DFT results

Formula  Space group  Case  Theory  Atomic volume [Å³/atom]  lab value
LaGaOSeS  P21/m  -  MACE-MPA-0 (machine-learned potential)  19.7  -
Mg$_2$NiN$_2$  Fmmm  -  SevenNet-l3i5 (machine-learned potential)  11.6  -
TiNbMoAl$_5$  P4/mmm  -  SOGGA  15.5  -
barium triselenide (BaSe$_3$)  P$\bar{4}$2$_1$m  at 1 GPa  PET-MAD-S 1.6 (machine-learned potential)  28.0  BaSe3 (P-421m) at ambient pressure: volume 28.15 Å³/atom (diffraction)
KRb2TlCl6  R-3  -  SG4  33.3  -
LiBa$_2$AgP$_2$  P$\bar{6}$m2  -  OFR2  25.0  -
Au3VSe4  P-43m  +1.5% biaxial strain in the (110) plane  WC  27.2  -
MgZnTe2  Pmc21  +2.4% biaxial strain in the (100) plane  vdW-DF-C09  32.2  -
NaLuPo$_2$  R$\bar{3}$m  +1.6% uniaxial strain along [11-20]  vdW-DF-C09  32.2  -
hexagonal ditungsten trinitride  -  -  optPBE-vdW  11.7  -
Ni$_3$In$_2$Se$_2$ shandite  -  at 8 GPa  DFT (PBEsol)  15.4  -
Cs$_2$BaCd$_2$Se$_4$  C2/m  +3.6% uniaxial strain along [100]  DFT (PBEsol)  34.9  -